GeSi$_5$ (space group P3m1), on the lattice of SnSi5 by r2SCAN meta-GGA => calculated electronic band gap 0.69 eV
Sc$_3$S$_4$ (space group C2/m), -1.5% biaxial strain in the (010) plane by DFT (PBEsol) => calculated electronic band gap 0.00 eV
Tl$_2$CaMn$_2$Te$_4$ (space group C2/m) by HSE06 hybrid DFT => calculated electronic band gap 1.91 eV
Zr$_2$MnIr$_2$RhAl$_2$ (space group P$\bar{4}$m2) by HSE03 => calculated electronic band gap 0.00 eV
Ti2N2BrI (space group Pmm2), on the lattice of Hf2N2BrI by HSE06+D3(BJ) => calculated electronic band gap 0.80 eV
Mn$_8$Ge (space group I4/mmm), -0.8% biaxial strain in the (001) plane by HSE06 hybrid DFT => calculated electronic band gap 0.00 eV
Hf$_3$GeN (space group Cmcm), -0.8% biaxial strain in the (100) plane by r2SCAN meta-GGA => calculated electronic band gap 0.00 eV
Na$_2$MgSnCl$_6$ (space group R3) by GW (G₀W₀@HSE06) => calculated electronic band gap 5.96 eV
C$_9$H$_5$N (space group P$\bar{1}$), -1.5% biaxial strain in the (010) plane by optB88-vdW => calculated electronic band gap 2.84 eV
Al$_6$MoO$_{12}$ (space group R$\bar{3}$) by rMS-RPBEl => calculated electronic band gap 2.75 eV
NbPt3S3Se5 (space group P3m1) by HSE06+D3(BJ) => calculated electronic band gap 0.00 eV
tetragonal Cu$_3$AsS$_4$, at 4.5 GPa by revTPSS (remark: doubtful: the gap is so narrow that the bands may be crossed or inverted) => calculated electronic band gap 0.05 eV; vs measured: Cu3AsS4 (I-42m) at ambient pressure: band gap 1.2 eV
MgHg2ZnO4 (space group Pmm2), on the lattice of MgCd2ZnO4 by MGGAC => calculated electronic band gap 0.00 eV
ordered LiIn$_{0.5}$Ga$_{0.5}$S$_2$ (space group I$\bar{4}$2m) by PBE0 => calculated electronic band gap 3.85 eV
FrKNaSb (space group P$\bar{3}$m1) by r2SCAN meta-GGA => calculated electronic band gap 0.62 eV
In$_5$AlP$_6$ (space group Pm) by r2SCAN meta-GGA => calculated electronic band gap 1.38 eV